Ti4ZrV3Ge4 in I-42m
functional: GGA-PBEsol
remark: doubtful
ΔE_mix vs. P4/nmm TiVGe and P4/nmm TiZrGe: 32.76 meV atom⁻¹

B3As2Sb in I-4m2, (001)-plane biaxial strain: -2%
functional: WC
volume per atom: 14.5 Å3/atom

AuPdSn in F-43m
functional: r²SCAN
ΔHf: -0.12 eV atom⁻¹

Hf3CuAl3Si2 in P-62m
functional: HSE
remark: doubtful: it includes the strain energy of another functional's geometry
ΔHf: -0.56 eV atom⁻¹

Hf2ZrTa3Cr6 in Cmmm
functional: GGA-PBEsol
isotropic aggregate VP: 4.602 km/s
polycrystalline transverse sound velocity: 2.231 km/s
Debye temperature from elastic wave velocities: 301.1 K

zinc-blende CdS in F-43m
functional: GGA-PBEsol
volume per atom: 24.7 Å3/atom
observed: volume = 24.81 Å³/atom (diffraction)

Ti5Fe in P4/mmm
functional: HSE
elastic modulus C33: 203.4 GPa
elastic modulus C44: 90.70 GPa
Poisson's ratio (Hill): 0.267
isotropic aggregate VP: 6.790 km/s
polycrystalline transverse sound velocity: 3.826 km/s
Debye temperature from elastic wave velocities: 506.4 K

Ca3MgAg2 in P4/mmm
functional: GGA-PBEsol
DOS near EF (about ±0.2 eV): 0.810 states/eV per atom
arithmetic mean of the Voigt and Reuss shear moduli: 14.90 GPa
VRH-averaged elastic modulus E: 38.96 GPa
elastic modulus C11: 54.54 GPa
elastic modulus C12: 23.24 GPa
elastic modulus C13: 28.02 GPa